Calculations on SiC in No. 8 with MACE-MPA-0 (machine-learned potential) yield a mean atomic volume of 10.8 Å^3/atom. Experimentally, SiC (R3m) has a volume of 10.33 Å³/atom (diffraction).

With PBEsol, we obtain for Au5CuSn2 in No. 25 a mean atomic volume of 18.0 Å^3/atom.